r2SCAN meta-GGA run on AgInS2 (space group P3m1) finished: average volume per atom = 24.8 Å³ per atom; vs measured: AgInS2 (R-3m): volume = 19.76 Å³/atom (diffraction)
GGA-PBEsol run on Pb7SSe5Te (space group R3m) finished: average volume per atom = 28.7 Å³ per atom
rVV10 run on CTe2 (space group Pbcn) finished: average volume per atom = 33.9 Å³ per atom
GGA-PBEsol run on La4NiO8 (space group Cmmm), +0.5% uniaxial strain along [001] finished: average volume per atom = 13.4 Å³ per atom
r²SCAN-L run on Ge2Si (space group I4/mmm), started as MoSi2 type finished: average volume per atom = 19.5 Å³ per atom
r2SCAN meta-GGA run on Cd3MgO (space group Pm-3m) finished: average volume per atom = 20.0 Å³ per atom
HSE06 hybrid DFT run on BaGeNa2SSe3 (space group Cm), (001)-plane biaxial strain: +2% finished: average volume per atom = 28.0 Å³ per atom
PET-OMat-S (machine-learned potential) run on Ge3Se2SnTe2 (space group P4mm) finished: average volume per atom = 27.1 Å³ per atom